At the a learned potential, on slabs that it relaxed and DFT didn't level, Ca2NdCd2 (P4/mbm) (face: (0 0 1)) shows an area-weighted surface energy of the Wulff shape (MLIP-relaxed slabs, no DFT relaxation) of 0.81 J/m², an area fraction of the dominant facet family in the Wulff shape (MLIP-relaxed slabs, no DFT relaxation) of 22 %, a Wulff shape flatness (MLIP-relaxed slabs, no DFT relaxation) of 1.05, an equilibrium crystal shape (ECS) elongation from MLFF-relaxed slabs without DFT relaxation of 1, a sphericity of the equilibrium crystal shape from slabs relaxed with a machine-learning potential rather than DFT of 0.98 and an area fraction of {001} facets in the Wulff shape (MLIP-relaxed slabs, no DFT relaxation) of 7 %.
At the r²SCAN, with HSE06's ε∞ level, M-type GdTaO4 (C2/c) shows a total (electronic + ionic) dielectric constant of 19.3.
At the RPBE against the same mixture relaxed again level, tetragonal Th2O3Te (P4/nmm) (compare: mixture) shows a RPBE formation energy with respect to the mixture of competing phases of 3 meV atom⁻¹.
According to hybrid DFT (HSE06), Ga2P2HCl (Pmn21) has a calculated smallest direct band-gap energy Eg,dir of 2.84 eV and a calculated band gap in the presence of spin-orbit coupling of 2.84 eV.
At the r²SCAN+rVV10 level, tetragonal Cu2ZnSnS4 (I-42m) shows a bulk modulus B0 of 81 GPa. When Cu2ZnSnS4 (ordered kesterite, I-4) is measured, the bulk modulus is 74 GPa (300 K, high-pressure powder XRD).
At the DFT (r2SCAN) level, monoclinic ordered Na0.4Li1.6O (C2/m) shows a bulk modulus B0 of 66 GPa.
According to DFT (r2SCAN), triclinic MgMo3Se4 (P-1) has a bulk modulus B0 of 59 GPa.
At the DFT (r2SCAN) level, monoclinic Gd2MgGeO6 (P2_1/c) shows a mass per unit volume of 7.53 g cm⁻³, an energy above the lowest-energy combination of other phases of -9 meV atom⁻¹ and an E_coh per atom of 6.15 eV/atom.
At the hybrid DFT (HSE06) level, tetragonal Cs5AgI4 (P4/m) shows a calculated smallest direct band-gap energy Eg,dir of 2.08 eV and a calculated band gap in the presence of spin-orbit coupling of 1.93 eV.
According to DFT (r2SCAN), Tl3Hf2Zr4N4 (P-6m2) has a mean atomic volume of 16.4 Å^3/atom.
At the DFT (r2SCAN) level, BaZr2Si8N14 (P3m1) shows a mean atomic volume of 11.7 Å^3/atom.
At the DFT (r2SCAN) level, the (20-21) surface of beta-Li3N shows a surface energy σ of 0.81 J/m².
According to DFT (r2SCAN), orthorhombic LiAl7O2N6 (Pmc2_1) has a net spin moment of 0.00 Bohr magnetons per atom.
At the RPBE level, orthorhombic MgCuGa2 (Cmcm) (slab: large) (remark: +4.15 eV on another face) shows a RPBE ΔΔE_ads (C − CO) of 3.34 eV.
According to DFT (r2SCAN), orthorhombic La2SmO3I3 (Cmme) has a G of 17 GPa and a Young's modulus of elasticity of 42 GPa.
At the DFT (r2SCAN) level, rhombohedral Na3CuSe2 (R-3c) shows a net spin moment of 0.00 Bohr magnetons per atom.
According to DFT (r2SCAN), rhombohedral Ta3CuC2S2 (R-3m) has a mass per unit volume of 11.05 g cm⁻³, an E_coh per atom of 6.82 eV/atom and a density of states at the Fermi energy of 0.187 per eV per atom.
According to r²SCAN+rVV10, rhombohedral Li2TiCl6 (R-3) has a net spin moment of 0.00 Bohr magnetons per atom.
At the DFT (r2SCAN) level, orthorhombic BaZr4Tc3Sb (Cmmm) shows a mass per unit volume of 6.93 g cm⁻³, an energy above the lowest-energy combination of other phases of 26 meV atom⁻¹, an E_coh per atom of 5.70 eV/atom and a density of states at the Fermi energy of 0.56 per eV per atom.
According to RPBE, the (110) surface of L10 MnPd (remark: on (110), C next to Mn and Pd, O to Mn) has a RPBE dissociative adsorption energy of CO2 (adjacent fragments) of 0.10 eV.
At the DFT-PBEsol level, trigonal Ba13Au14Bi14 (P-3) (compare: mixture) shows a PBEsol equilibrium volume of 32.48 Å^3/atom and an E_f (PBEsol) of -0.736 eV/atom.
At the DFT (r2SCAN) level, the (0001) surface of rhombohedral Pt2Bi3 (R-3) shows an electron work function of 4.20 eV.
According to DFT (r2SCAN), Hf2Ta4Rh5Ir2Sb7 (C2) has a mean atomic volume of 20.8 Å^3/atom.
At the DFT (r2SCAN) level, the (01-12) surface of rhombohedral Zr2Re3Os (R-3) shows a surface energy σ of 2.93 J/m².